| Compound | Space group | Case | Theory | Remark | Result | measured |
|---|---|---|---|---|---|---|
| cinnabar HgTe | - | under biaxial strain of +1% in the (0001) plane | DFT-LDA | doubtful: it relaxed to a cell whose proportions differ from the given one's by over 8% | cell volume per atom 26.9 Å³/atom | unstrained HgTe (F-43m): volume 34.01 Å³/atom (diffraction) |
| RuNiGa2 | P4/mmm | +1.5% shear strain between [100] and [001] | r²SCAN | - | D(EF) 0.307 states/eV per atom; ⟨vF⟩ 5.951 10⁵ m/s | - |
| Hf3V2Se8Te2 | P3m1 | -0.75% uniaxial strain along [1-100] | DFT-LDA | - | density of states N(E) averaged over approximately EF ± 0.4 eV 0.496 states/eV per atom; spin polarization near the Fermi level 53.27 %; max. atomic spin moment ms 1.395 μ_B | - |
| Mg6S4TeSe | P3 | under biaxial strain of -2.4% in the (0001) plane | GGA-PBEsol | - | elastic strain energy 7.323 meV per atom; average in-plane stress (σxx + σyy)/2 (tensile > 0) -2.026 GPa | - |
| NbMoTe4 | P-6m2 | -4.5% uniaxial strain along [11-20] | GGA-PBE | - | density of states N(E) averaged over approximately EF ± 0.2 eV 0.553 states/eV per atom | - |
| MgScGaO4 | R3m | - | r²SCAN | - | length of lattice vector a 3.305 Å; lattice parameter c 25.05 Å; ρ 4.268 g/cc; average nearest-neighbor distance 1.972 Å; distance from gallium to the closest atom in its first coordination shell 1.909 Å; distance from Ga to its farthest first-shell neighbor 1.967 Å | - |
| SnSeTe | P-3m1 | - | GGA-PBE | doubtful: it includes the strain energy of another functional's geometry | formation energy -0.10 eV atom⁻¹ | - |
| NiCrO4 | Cmcm | +1.6% biaxial strain in the (001) plane | PBEsol+U | - | max. atomic spin moment ms 1.550 μ_B | - |
| Al5Ru3Mo3 | Cm | - | SCAN | - | density of states N(E) averaged over approximately EF ± 0.4 eV 0.664 states/eV per atom | - |
| B2AsSb | R3m | uniaxial ε_[0001] = +2%, ε⊥ = 0 | GGA-PBEsol | - | average nearest-neighbor distance 2.131 Å; distance from antimony to the closest atom in its first coordination shell 2.206 Å; distance from Sb to its farthest first-shell neighbor 2.303 Å | - |
| InSe | - | two-dimensional (2D) nanosheet | PBE0@PBE | - | valence band maximum below the vacuum level 6.13 eV | - |
| GaAlP2 | P3m1 | on the lattice of GaAlAs2 | DFT-LDA | - | K0 52 GPa | - |